| Formula | Symmetry | System | Theory | Remark | Result | measured |
|---|---|---|---|---|---|---|
| ordered In0.5Ga0.5N | No. 156 | Vac_Ga^0 center, biaxially strained by -1% in the (0001) plane (ordered-cell indices), supercell of 36 atoms, chemical potentials of the pure elements | PET-OMat-S+D3(BJ) (machine-learned potential) | - | energy of formation 7.06 eV | - |
| tantalum pentoxide | No. 59 | (010) surface, slab thickness = 13.1 Å | r2SCAN | - | calculated min. direct gap 2.623 eV | bulk Ta2O5 (Amm2): band gap 4.0 eV (powder, diffuse reflectance) |
| Cu3Fe | No. 123 | - | EAM (force field) | without LO-TO splitting | ω_max(Γ) 277 cm⁻¹ | - |
| MoN4Nb2Ti | No. 156 | - | r2SCAN | - | cell length a 2.907 Å; unit-cell edge length c 11.33 Å | - |
| GeSSe | No. 156 | 2D form, 2-layer slab | PBE+D3 | - | cleavage energy 0.33 J/m2 | - |
| CuPtZr2 | No. 123 | - | PBEsol | - | cell length a 3.311 Å; unit-cell edge length c 6.379 Å; density 10.48 g/cc; average distance from each atom to its closest neighbor 2.823 Å; minimum nearest-neighbour distance 2.813 Å | - |
| Pt3Se10Ti2 | No. 164 | Vac_Se^0 center (site 1 of 5), 45-atom simulation cell, with respect to the elemental phases | PBE+D3(BJ) | - | energy of formation 2.32 eV | - |
| ordered In0.25Ga0.75N | No. 186 | Ga_i^0 center, 48-atom simulation cell, with respect to the elemental phases | PBE+D3(BJ) | doubtful: it includes the strain energy of another functional's geometry | energy of formation 6.73 eV | - |
| Ga2NP | No. 31 | (100) surface, slab thickness = 7.0 Å | MACE-MPA-0+D3(BJ) (machine-learned potential) | - | surface formation energy 0.78 J/m2 | - |
| Fe2MnNi3 | No. 10 | - | PBEsol | - | near-Fermi-level density of states (DOS, window half-width ≈ 0.2 eV) 1.008 states/eV per atom; spin polarization near EF 20.65 %; largest local magnetic moment (spin contribution) 2.458 μB | - |
| SnTe8Ti2Zr | No. 10 | - | PBE | - | near-Fermi-level density of states (DOS, window half-width ≈ 0.4 eV) 0.504 states/eV per atom | - |
| S6Ta2V | - | 2D form | PBEsol | - | total magnetic moment per atom 0.13 μ_B/atom | - |
| ordered In0.4Ga0.2Al0.4P | No. 8 | (010) surface, slab thickness = 4.0 Å | r2SCAN | doubtful: it includes the strain energy of another functional's geometry | surface formation energy 0.69 J/m2 | - |
| CoC2N2S2 | C2/m | neutral N vacancy, 28-atom cell | r2SCAN+rVV10 | doubtful | total spin moment per cell 4.999 μB; largest local magnetic moment (spin contribution) 1.785 μB | - |
| ordered Mg0.25Cd0.5Zn0.25S | No. 156 | (11-20) surface, slab thickness = 10.0 Å | PBE | - | ionization potential 6.00 eV | - |
| cesium telluride | No. 62 | (001) surface, slab thickness = 17.1 Å | PBEsol | - | average distance from each atom to its closest neighbor 3.675 Å; separation of the film's two opposite outermost atomic planes 15.13 Å; minimum nearest-neighbour distance 3.587 Å | - |